First-principles data

| Compound | Space group | System | Functional | Remark | Result | expt. |
|---|---|---|---|---|---|---|
| iron germanide (Fe3Ge) | Pm-3m, no. 221 | In_Fe, on 1 of 24 sublattice sites | HSE12s | - | average DOS within approximately ±0.4 eV of the Fermi level 0.271 states/eV per atom; spin polarization near EF -25.16 %; total magnetic moment per cell 66.23 μB; maximum site-projected spin moment 3.144 μB | - |
| intermetallic Ag3Sn | I4/mmm, no. 139 | Cd_Ag (site 1 of 2), on 1 of 24 sublattice sites | AM05 | - | average DOS within approximately ±0.4 eV of the Fermi level 0.319 states/eV per atom | - |
| hafnium arsenide (Hf2As) | P31m, no. 157 | Sb_As (site 1 of 2), on 1 of 9 sublattice sites | optPBE-vdW | - | average DOS within approximately ±0.4 eV of the Fermi level 0.719 states/eV per atom | - |
| intermetallic Ca2MgCu2 | P-3m1, no. 164 | Pb_Mg, on 1 of 6 sublattice sites | PBEsol | - | average DOS within approximately ±0.4 eV of the Fermi level 0.660 states/eV per atom | - |
| zirconium tantalum niobium nitride (ZrTa2NbN4) | P4mm, no. 99 | Sn_Zr, on 1 of 4 sublattice sites | r2SCAN+SOC | - | average DOS within approximately ±0.4 eV of the Fermi level 0.370 states/eV per atom | - |
| cubic zirconium trialuminide | - | - | r2SCAN+rVV10 | - | average DOS within approximately ±0.4 eV of the Fermi level 0.427 states/eV per atom | - |
| intermetallic Yb8AlPt7Bi8 | P-4m2, no. 115 | dopants on mutually distant sites | PBEsol | doubtful: two programs disagree under PBEsol | average DOS within approximately ±0.4 eV of the Fermi level 5.384 states/eV per atom | - |
| TaW2SnS8 | P3m1 | neutral W vacancy (site 1 of 2), 36-atom cell | mBEEF | - | average DOS within approximately ±0.4 eV of the Fermi level 0.227 states/eV per atom | - |
| intermetallic CaMgLa2 | P4mm, no. 99 | O_i[0], 32-site supercell | PBEsol | - | average DOS within approximately ±0.4 eV of the Fermi level 1.151 states/eV per atom | - |
| ruthenium diboride (RuB2) | Pmmn, no. 59 | - | HSE06 | - | average DOS within approximately ±0.4 eV of the Fermi level 0.138 states/eV per atom; Hill-averaged shear modulus GH 192.9 GPa; VRH Young's modulus 480.3 GPa; polycrystalline Poisson's ratio ν (Hill average) 0.245; longitudinal acoustic velocity (polycrystalline average) 8.607 km/s; polycrystalline transverse sound velocity 5.005 km/s | Young's modulus 366 GPa (polycrystal, nanoindentation) |
| Cr3Si-type SnMo3 | - | Al_Sn, on 1 of 8 sublattice sites | PBEsol | - | average DOS within approximately ±0.4 eV of the Fermi level 0.561 states/eV per atom | - |
| calcium magnesium platinum silicide (Ca2MgPt4Si3) | P-4m2, no. 115 | - | r2SCAN | - | average DOS within approximately ±0.4 eV of the Fermi level 0.481 states/eV per atom | - |
| L12 TiPt3 | Pm-3m | Li substituting for Ti, 1 in 8 | LDA (VWN) | doubtful | average DOS within approximately ±0.4 eV of the Fermi level 0.449 states/eV per atom | - |
| PtTa2S2Se4 | - | P substituting for Se (3-fold site) in a sheet, 25% P | PBEsol | - | average DOS within approximately ±0.4 eV of the Fermi level 0.365 states/eV per atom | - |
| MoCu | P4/mmm | - | mBEEF | - | average DOS within approximately ±0.4 eV of the Fermi level 0.670 states/eV per atom | - |
| intermetallic Mg3Au2Zn4 | C2/m, no. 12 | - | r2SCAN+SOC | - | average DOS within approximately ±0.4 eV of the Fermi level 0.298 states/eV per atom | - |